Crystal; Space group; System; Theory; Result; experiment
FeTi4Si3; I4/mcm; NM calculation; r2SCAN; computed bandgap 0.00 eV; -
Gd2CuAuGe2; Pmn21; -; r2SCAN; "site magnetic moment (max.) 7.08 μ_B; magnetic polarization J 0.00 T; absolute value of the spin polarization at EF 0.0 %; E(lowest non-FM order) − E(FM) -1 meV per magnetic atom"; -
BiAgP2S6; R3; -; HSE06; computed direct gap Eg^dir 2.96 eV; BiAgP2S6 (P-1): band gap = 1.7 eV (powder, 295 K, diffuse reflectance)
NbHSe2; P63/mmc; -; optB88-vdW; atomic volume 17.3 Å^3/atom; -